Calculations on WMoVC3 (space group #174) with BLYP yield a density of electronic states g(E) within roughly 0.2 eV on either side of the Fermi level of 0.483 states/eV per atom.
With DFT-r2SCAN, we obtain for Ga3GeCN3 (space group #6) a static relative permittivity of 10.3.
With PET-OMat-S (machine-learned potential), we obtain for MgCd4Te5 (space group #44) an arithmetic mean of the Voigt and Reuss shear moduli of 12.51 GPa, an isotropic Young's modulus in the Voigt–Reuss–Hill (VRH) scheme of 33.51 GPa, a VRH Poisson's ratio of 0.339, an isotropic aggregate V_P of 3.164 km s⁻¹, a v_t (polycrystal) of 1.561 km s⁻¹ and a θ_D from elastic constants of 158.1 K.
Experimentally, SrAg2GeS4 (tetragonal, I-42m) has a density of 4.688 g/cm³ (calculated from X-ray cell). With DFT-r2SCAN, we obtain for SrAg2GeS4 (space group I222) a theoretical density of 4.627 g/cm^3, an avg. NN distance r_NN of 2.407 Å, a length of lattice vector a of 6.801 Å, a length of lattice vector b of 6.929 Å, a lattice constant c of 7.681 Å and an average of the 8 shortest interatomic distances from the Sr site of 3.220 Å.
With DFT-r2SCAN, we obtain for herzenbergite (SnS) (under biaxial strain of -1.5% in the (001) plane) an E_strained − E_unstrained of 1.419 meV/atom and an average in-plane stress (σ_xx + σ_yy)/2 (tensile > 0) of -0.603 GPa.
Calculations on Fe2Rh4SnPb (space group #65) with DFT-HSE06 yield a net magnetic moment μ of 1.07 μB/atom.
As measured, unstrained WSe2 (P63/mmc) has a volume of 20.26 Å³/atom (diffraction). With GFN1-xTB (tight binding), we obtain for 2H-WSe2 (space group P63/mmc) (+2.25% biaxial strain in the (0001) plane) a mean atomic volume of 19.6 A^3/atom.
With DFT (LDA), we obtain for SrCaAl4Pt2Pb2 (space group #38) a density of electronic states g(E) within roughly 0.4 eV on either side of the Fermi level of 0.334 states/eV per atom.
Calculations on YAlO3 (space group #62) (uniaxially strained by +2.4% along [100]) with DD-r2SCANH yield a calculated min. direct gap of 8.690 eV.
With DFT-PBEsol, we obtain for Ta4ON (space group #119) (keeping the Ta4CN lattice) a density of electronic states g(E) within roughly 0.2 eV on either side of the Fermi level of 0.437 states/eV per atom, a direction-averaged Drude plasma frequency of 4.534 eV, an ab-plane unscreened plasma frequency of 4.699 eV, a c-axis Drude plasma frequency of 4.183 eV, a ρ_0λ averaged over transport directions of 12.57 10⁻¹⁶ Ω m² and a bulk resistivity × MFP, basal plane of 12.37 10⁻¹⁶ Ω m².
Calculations on In4GaP3As2 (space group #160) (uniaxially strained by +3% along [11-20], zero transverse strain) with DFT-HSE06 yield a calculated E_g of 0.51 eV.
With DFT-PBEsol, we obtain for Sr2AgAuPd2Si4 (space group C222) an enthalpy of formation of -0.62 eV per atom.